Calculated properties

We ran SevenNet-l3i5 (machine-learned potential) on Be2C [Fm-3m] (+1.6% equibiaxial strain in (110)) and found that its average volume per atom is 7 A^3/atom. Experiment gives unstrained Be2C (Fm-3m) a volume of 6.77 Å³/atom (diffraction). We ran PET-OMAD-S (machine-learned potential) on Bi3In4Sb [Pmma] (25% unlike-species pairs, Pmma ordering) and found that its average volume per atom is 29 A^3/atom. We ran GFN1-xTB (tight binding) on PtS2Se2Ti [P-3m1] (+3% equibiaxial strain in (0001)) (remark: doubtful: it relaxed to a cell whose proportions differ from the given one's by over 8%) and found that its average volume per atom is 18 A^3/atom. We ran DFT-PBE on ordered AlP0.75As0.25 [R3m] (uniaxial strain ε = -3% along [1-100]) and found that its average volume per atom is 21 A^3/atom. We ran MACE-MPA-0 (machine-learned potential) on GeSi11 [Pmm2] (uniaxial strain ε = +2% along [010]) and found that its average volume per atom is 21 A^3/atom. We ran rev-vdW-DF2 on ordered W0.5Mo0.5Te2 [P-6m2] and found that its average volume per atom is 25 A^3/atom. We ran MACE-MPA-0 (machine-learned potential) on ordered Ta1.5Nb1.5Si2 [Amm2] and found that its average volume per atom is 15 A^3/atom. We ran DFT-PBE on ordered FeSe0.5Te0.5 [P-6m2] (remark: doubtful) and found that its average volume per atom is 18 A^3/atom. When Bi3SbTe6 [Cm] (+2% biaxial strain in the (100) plane) is calculated with PBE+D3(BJ), the average volume per atom is 34 A^3/atom. We ran SevenNet-0 (machine-learned potential) on RuPd [Pm-3m] and found that its average volume per atom is 15 A^3/atom. We ran PET-OMat-S (machine-learned potential) on CuGdPb [P6_3/mmc] and found that its average volume per atom is 23 A^3/atom. When Cr2FeS4 [Fd-3m] is calculated with SevenNet-0 (machine-learned potential), the average volume per atom is 17 A^3/atom. As measured, Cr2FeS4 (Fd-3m) has a volume of 17.85 Å³/atom (diffraction). When Co2Pt3Rh [P4/mmm] (uniaxial strain ε = +0.5% along [100]) is calculated with DFT-PBE, the average volume per atom is 14 A^3/atom. We ran MACE-MPA-0 (machine-learned potential) on O2Ru [I4_1/amd] and found that its average volume per atom is 13 A^3/atom. Experiment gives O2Ru (P42/mnm) a volume of 10.45 Å³/atom (diffraction). We ran rigid-ion Morse (force field) on O8Si3Ti [C2/m] (+1.5% equibiaxial strain in (010)) and found that its average volume per atom is 9 A^3/atom. When AlB2-type CaSi2 is calculated with DFT-PBEsol, the average volume per atom is 20 A^3/atom. Measurements on CaSi2 (P-3m1) find a volume of 22.25 Å³/atom (diffraction). We ran PET-OMat-S (machine-learned potential) on PdPtTe2 [Pmmm] (uniaxial strain ε = -1.5% along [001]) and found that its average volume per atom is 28 A^3/atom. We ran DFT-r2SCAN on AlN2Y [R-3m] and found that its average volume per atom is 11 A^3/atom. We ran MACE-MPA-0+D3(BJ) (machine-learned potential) on ordered MoS0.25Se1.75 [P3m1] (-3.6% equibiaxial strain in (0001)) and found that its average volume per atom is 19 A^3/atom. We ran DFT-PBEsol on InGaO3 [Cm] and found that its average volume per atom is 12 A^3/atom. As measured, InGaO3 (P63/mmc) has a volume of 11.42 Å³/atom (diffraction). We ran PET-MAD-S 1.6+D3(BJ) (machine-learned potential) on 1T-S2Sn (uniaxial strain ε = +1% along [1-100]) and found that its average volume per atom is 23 A^3/atom. We ran rigid-ion Morse (force field) on tetragonal perovskite BaO3Ti (at 4 GPa) (remark: doubtful) and found that its average volume per atom is 13 A^3/atom. In experiments on BaO3Ti (P4mm) at ambient pressure, the volume is 12.86 Å³/atom (diffraction). We ran SevenNet-l3i5 (machine-learned potential) on Ni2P2Th [P4/nmm] and found that its average volume per atom is 15 A^3/atom. We ran DFT-PBE on Co [Fm-3m] and found that its average volume per atom is 11 A^3/atom. In the lab, it shows a volume of 11.13 Å³/atom (291 K, diffraction).